Simulation summary

We ran optB88-vdW on RbK3Br4F4 [Amm2] and found that its harmonic average of the effective mass of holes over crystal directions is 1.778 mₑ and its energy relative to the composition-weighted average of KBrF and RbBrF in their I4/mmm forms is 4.670 meV/atom.
When tetragonal Ni1 V1 [P4/nmm] is calculated with MS-PBEl, the atomic volume is 11.9 Å³ per atom.
We ran GGA-PBEsol on cubic Ca1 K1 Na1 Sn1 [F$\bar{4}$3m] and found that its wavenumber of the lowest-lying optical phonon at the Brillouin zone centre (negative if imaginary) is 95.18 cm^-1, its κ$_l$,avg (300 K) is 1.284 W/(m K) and its average lattice thermal conductivity of the isotopically pure crystal at room temperature is 1.290 W/(m K).
When Ru2NiPtO8 [Immm] is calculated with GGA-PBEsol (remark: without LO-TO splitting), the highest phonon wavenumber at q = 0 (without LO–TO splitting) is 738 cm^-1.
We ran r²SCAN on tetragonal Ba2 Ca6 La3 Sr1 [I4mm] (-1.5% (110) biaxial strain) and found that its wavenumber of the lowest-lying optical phonon at the Brillouin zone centre (negative if imaginary) is 42.44 cm^-1.
We ran rev-vdW-DF2 on rhombohedral La6 O12 W1 [R$\bar{3}$] and found that its theoretical band-gap energy is 3.34 eV.
We ran r²SCAN on monoclinic Fe2 Ni1 Pd1 [C2/m] and found that its atomic volume is 12.5 Å³ per atom.
When CaAl2S4 [I422] is calculated with r²SCAN, the theoretical smallest valence-to-conduction band gap at the same k-point is 4.163 eV. In the lab, CaAl2S4 (Fddd) shows a band gap of 4.63 eV (single crystal, 300 K, optical energy gap).